{"compound": "ordered MnSe0.125Te0.875", "space_group": "No. 156", "system": "on the lattice of Zn8SeTe7", "method": "HSE06", "theoretical band gap [eV]": 1.10}
{"compound": "Na2AgCl3", "space_group": "Immm", "method": "r2SCAN", "lattice constant a [Å]": 3.965, "lattice constant b [Å]": 5.578, "lattice constant c [Å]": 11.82, "density [g/cm³]": 3.307, "mean distance to the nearest neighbour [Å]": 2.787}
{"compound": "Au1 Cu1 Hf1 Ti1", "space_group": "No. 99", "method": "r2SCAN", "resistivity times mean free path, ρλ (in the basal plane) [10⁻¹⁶ Ω m²]": 11.17, "resistivity times mean free path, ρλ (along c) [10⁻¹⁶ Ω m²]": 20.19}
{"compound": "Cu4 Pt1 Ti1", "space_group": "No. 216", "method": "r2SCAN", "remark": "doubtful: two programs disagree under PBEsol", "Drude plasma energy (mean over directions) [eV]": 2.151, "resistivity times mean free path, ρλ (mean over directions) [10⁻¹⁶ Ω m²]": 39.30}
{"compound": "SrZnO2 (strontium zinc oxide)", "space_group": "No. 166", "system": "at 12 GPa", "method": "HSE06", "theoretical band gap [eV]": 4.15, "experimental value": "SrZnO2 (Pnma): band gap = 3.95 eV (nanostructure, optical absorption edge)"}
{"compound": "Rb2SnBrCl3I2", "space_group": "Fmm2", "method": "evGW0@r2SCAN", "theoretical band gap [eV]": 3.91}
{"compound": "wolframite-type magnesium tungstate", "space_group": "No. 13", "system": "+3.38% shear strain between [100] and [010]", "method": "HSE06", "theoretical smallest direct gap [eV]": 4.973, "experimental value": "unstrained MgWO4 (wolframite, monoclinic, P2/c): band gap = 4.06 eV"}
{"compound": "WMoCrC3", "space_group": "P-6", "method": "vdW-DF3-opt2", "volume [Å³ per atom]": 9.7}
{"compound": "CoCN2", "space_group": "R-3m", "method": "HSE06", "remark": "doubtful: a missing or small moment may come from starting with too little spin, or none", "density of states within about 0.4 eV of the Fermi level [states/eV per atom]": 0.332}
{"compound": "InGa2NAs2", "space_group": "Imm2", "method": "r2SCAN+D3(BJ)", "remark": "doubtful: it includes the strain energy of another functional's geometry", "formation energy [eV per atom]": -0.22}
{"compound": "Ag1 Cu3 Nb6", "space_group": "No. 38", "system": "-2.25% biaxial strain in the (010) plane, other dimensions held", "method": "r2SCAN", "remark": "doubtful: two programs disagree under PBEsol", "energy relative to the unstrained cell [meV/atom]": 21.04}
{"compound": "Al2 Ca1 Zn2", "space_group": "No. 139", "method": "WC", "density of states within about 0.2 eV of the Fermi level [states/eV per atom]": 0.359}